Simulation summary

[GFN1-xTB (tight binding)] Ti3NiS6 [R-3] (remark: doubtful: it relaxed to a cell whose proportions differ from the given one's by over 8%): volume = 17.1 Å³/atom; vs lab value: volume 16.95 Å³/atom (diffraction)
[DFT-PBEsol] Ti4MoSi3 [Cmmm], at 4 GPa: density of states within about 0.2 eV of the Fermi level = 0.873 states/eV per atom
[PET-MAD-S 1.6 (machine-learned potential)] K3ScH2F4 [C2/m]: volume = 17.5 Å³/atom
[DFT-PBEsol] NiCuAl [Imma]: energy of formation = -0.10 eV/atom
[DFT-r2SCAN] SrCaMgAl7 [P-4m2], at 8 GPa: volume = 19.8 Å³/atom
[B3LYP+SOC] C8H14O6Se2 [P-1], on the lattice of C8H14O6S2: calculated band gap = 6.20 eV
[PBEsol+U+SOC] C4H12CuN2O4 [P21/c], at 2 GPa (remark: doubtful): mean electron mass = 4.58 m_e
[PBEsol+U] EuHgPb [P6_3mc]: density of states within about 0.2 eV of the Fermi level = 0.190 states/eV per atom, spin polarisation near the Fermi level = 35.44 %, largest spin moment on one atom = 6.755 μB
[DFT-HSE06] Sr2RhFeSi2 [P-4m2]: density of states within about 0.2 eV of the Fermi level = 0.510 states/eV per atom
[PET-OMat-S (machine-learned potential)] Zr2Ta3NbN2 [P4mm]: elastic constant C44 = 65.63 GPa, Poisson's ratio (Hill average) = 0.331, longitudinal speed of sound in a polycrystal = 5.039 km/s, transverse speed of sound in a polycrystal = 2.532 km/s, elastic Debye temperature = 338.9 K
[PET-OMat-S (machine-learned potential)] Ti3Cu2Al [P4/mmm]: energy of formation = -0.18 eV/atom
[optB88-vdW] Rb2Sc2Bi2S [I4/mmm]: energy of formation = -1.14 eV/atom